Calculated properties

Calculations on Sc4AlN5 in Immm ((001) biaxial strain, ε = +1.5%) with r2SCAN yield an average volume per atom of 11.1 Å^3/atom.

Calculations on NaLiMn2S4 in Pm with PBE yield an average volume per atom of 22.0 Å^3/atom.

With PET-OMAD-S (machine-learned potential), we obtain for Be3Zn3S4Se2 in Cm (-0.5% uniaxial strain parallel to [001]) an average volume per atom of 17.5 Å^3/atom.

With PBEsol, we obtain for InGaPSb in P3m1 ((0001) biaxial strain, ε = +2.4%) an average volume per atom of 27.9 Å^3/atom.

Calculations on TiSiC2 in P63mc with PBE yield an average volume per atom of 11.8 Å^3/atom.

With PBE, we obtain for TiVW2N2 in C222 an average volume per atom of 11.7 Å^3/atom.

Calculations on cubic perovskite PbSnO3 with PBEsol yield an average volume per atom of 13.5 Å^3/atom. In the lab, PbSnO3 (Fd-3m) shows a volume of 15.39 Å³/atom (diffraction).

With PBE, we obtain for In2GaAs3 in Cc an average volume per atom of 27.5 Å^3/atom.

With SevenNet-l3i5 (machine-learned potential), we obtain for MoP in P63/mmc ((0001) biaxial strain, ε = +2%) an average volume per atom of 14.7 Å^3/atom. When unstrained MoP (P-6m2) is measured, the volume is 14.35 Å³/atom (diffraction).

With PET-MAD-S 1.6 (machine-learned potential), we obtain for WMo3 in P2/m ((001) biaxial strain, ε = +3%) an average volume per atom of 16.5 Å^3/atom.

Calculations on Al4As3Sb in Pmm2 ((100) biaxial strain, ε = -2.4%) with PBE yield an average volume per atom of 24.3 Å^3/atom.

With LDA, we obtain for Sb2Te3 in R-3m an average volume per atom of 31.4 Å^3/atom. In the lab, Sb2Te3 (R-3m) shows a volume of 31.24 Å³/atom (diffraction).